Calculated properties

tetragonal LaNiGa3 (I4mm, tetragonal) was studied in DFT-HSE06, where its volume equals 18.8 Å³/atom.
Within PET-OMAD-S+D3(BJ) (machine-learned potential), half-Heusler NaMgP is found to have a volume of 20.1 Å³/atom.
Within MACE-MPA-0+D3(BJ) (machine-learned potential), monoclinic BaSr2NiO4 (C2/c, monoclinic) is found to have a volume of 16.6 Å³/atom.
beta-beryllia was studied in DFT-r2SCAN, where its volume equals 7.1 Å³/atom. In the lab, it shows a volume of 6.97 Å³/atom (diffraction).
trigonal Hf2TiSe3Te3 (P3m1, trigonal) (at a pressure of 1.5 GPa) was studied in r²SCAN+D3(BJ), where its volume equals 25.7 Å³/atom.
Within PET-MAD-S 1.6+D3(BJ) (machine-learned potential), orthorhombic ordered In0.25Al0.75P (Pmm2, orthorhombic) is found to have a volume of 21.4 Å³/atom.
Pb2SnSe2Te (P-3m1) (+4.5% biaxial strain in the (10-10) plane) was studied in rev-vdW-DF2, where its volume equals 33.2 Å³/atom.
LaAu5 (P6/mmm) was studied in r²SCAN+D3(BJ), where its volume equals 20.8 Å³/atom.
Ag3Te2 (P4mm) was studied in AM05, where its volume equals 23.8 Å³/atom.
HfRhPdAg (Pmmm) was studied in HSE12, where its volume equals 16.0 Å³/atom.
pyrite-type GeN2 (Pa-3, cubic) was studied in DFT-PBEsol, where its volume equals 8.6 Å³/atom.
trigonal In6N5As (P31m, trigonal) was studied in DFT (LDA), where its volume equals 16.9 Å³/atom.
Within DFT-PBEsol, tetragonal SrAg2Si2 (I4/mmm, tetragonal) is found to have a volume of 19.5 Å³/atom. In the lab, it shows a volume of 20.11 Å³/atom (diffraction).
orthorhombic ordered Cd0.6Hg0.4S0.8Te0.2 (Imm2, orthorhombic) (at a pressure of 4 GPa) was studied in Stillinger-Weber (force field), where its volume equals 24.9 Å³/atom.
tetragonal Mg2AuGaSe4 (I-42m, tetragonal) (at a pressure of 4 GPa) was studied in AM05, where its volume equals 24.2 Å³/atom.
Within DFT-PBEsol, triclinic ordered Ba0.5Sr0.5Pd2Sn2 (P-1, triclinic) is found to have a volume of 23.9 Å³/atom.
Within DFT-HSE06, tetragonal La2CuZnN (P4/mmm, tetragonal) is found to have a volume of 21.0 Å³/atom.
tetragonal Ba3GaO4F (I4/mcm, tetragonal) was studied in DFT-PBEsol, where its volume equals 16.6 Å³/atom.
orthorhombic TiNb2MoN4 (Pmm2, orthorhombic) was studied in DFT-HSE06, where its volume equals 10.0 Å³/atom.
monoclinic ordered CdSi0.5Ge0.5PBi (C2, monoclinic) was studied in AM05, where its volume equals 27.1 Å³/atom.
ZrIn2Ga (I4/mmm) (at 0.5 GPa) was studied in TPSS, where its volume equals 20.4 Å³/atom.
orthorhombic ordered In0.25Ga0.75Sb0.75As0.25 (Pmm2, orthorhombic) (uniaxial [100] strain of -0.75%) was studied in DFT-r2SCAN, where its volume equals 28.6 Å³/atom.
Within optB88-vdW, IrAuSn4 (P4/mmm) is found to have a volume of 24.0 Å³/atom.
Within DFT-r2SCAN, rhombohedral Be2Hg2Zn3Te7 (R3m, rhombohedral) is found to have a volume of 28.7 Å³/atom.
Within Stillinger-Weber (force field), Zn4SeS2Te (I-4) (-2% biaxial strain in the (100) plane) is found to have a volume of 22.4 Å³/atom.
Within PET-OMat-S (machine-learned potential), tetragonal BaCo2SbAs (I4mm, tetragonal) is found to have a volume of 21.8 Å³/atom.
Within DFT-HSE06, tetragonal PdIn3Zn4 (P4/mmm, tetragonal) is found to have a volume of 19.1 Å³/atom.
Within DFT-r2SCAN, cubic HfFe4Pd (F-43m, cubic) is found to have a volume of 13.7 Å³/atom.
Within DFT (LDA), tetragonal NiZnAl (P42/mmc, tetragonal) is found to have a volume of 14.2 Å³/atom.
rhombohedral NiMoO3 (R-3, rhombohedral) ((0001) plane strained biaxially by -1%) was studied in DFT-r2SCAN, where its volume equals 10.1 Å³/atom.
rhombohedral RaSrS2 (R-3m, rhombohedral) was studied in r²SCAN+D3(BJ), where its volume equals 31.3 Å³/atom.
rhombohedral ordered MgS0.25Te0.75 (R3m, rhombohedral) was studied in optPBE-vdW, where its volume equals 31.4 Å³/atom.